Calculated properties

[DFT (r2SCAN)] La₇NiPt₄ [Cm, No. 8]: plasma frequency = 2.25 eV, rms band velocity at the Fermi level = 2.63 ×10⁵ m/s, figure of merit ρ0λ = 27.7 ×10⁻¹⁶ Ω m², minimum unscreened plasma frequency = 2.11 eV, maximum plasma energy ħω_p = 2.49 eV, ρλ along the most favorable axis = 23.8 ×10⁻¹⁶ Ω m²
[DFT (r2SCAN)] Sr₂AgAu₃ [Cm, No. 8]: DOS at EF with SOC = 0.30 per eV per atom
[DFT (r2SCAN)] SrPt₂Zn₉ [I4₁/amd, No. 141]: imaginary part of the interband dielectric function at 3 eV = 12, imaginary part of the interband dielectric function at 5 eV = 4.9
[DFT (r2SCAN)] AlVO₄ [I4̄, No. 82]: E_form = -2.82 eV per atom
[r2SCAN+rVV10] InGa₂UCl₈ [P2/m, No. 10]: average volume per atom = 31.8 Å^3/atom
[r2SCAN+U] Tl₂NiInF₆ [Fm3̄m, No. 225]: E_form = -2.15 eV per atom
[DFT (r2SCAN)] La2MgZrO6 [R-3]: density = 6.16 g/cm^3
[r2SCAN+U] Mg₃₀FeAlO₃₂ [P4/mmm, No. 123]: electron effective mass m* = 0.38 m₀
[DFT (r2SCAN)] SrZrSi2O7 [C2]: average volume per atom = 12.9 Å^3/atom; vs expt.: SrZrSi2O7 (P21/c): volume 13.28 Å³/atom (295 K, diffraction)
[DFT (r2SCAN)] V-phase Ti₄Ni₄Si₇: absorption cross section per particle volume (C_abs/V) for a small sphere immersed in water, 400 to 700 nm = 15 μm²/μm³, absorption cross section per particle volume (C_abs/V) for a small sphere immersed in water, 700 to 1350 nm = 5.2 μm²/μm³
[DFT (r2SCAN)] W2NiRh [Pmm2]: reflection dip wavelength λ_dip = 480 nm, reflectance at the dip = 54 %
[DFT (r2SCAN)] NaCaAlSi2O7 [P21]: nearest-neighbour bond length d(Si–O) = 1.59 Å, nearest-neighbour bond length d(Al–O) = 1.74 Å, nearest-neighbour bond length d(Ca–O) = 2.37 Å, nearest-neighbour bond length d(Na–O) = 2.41 Å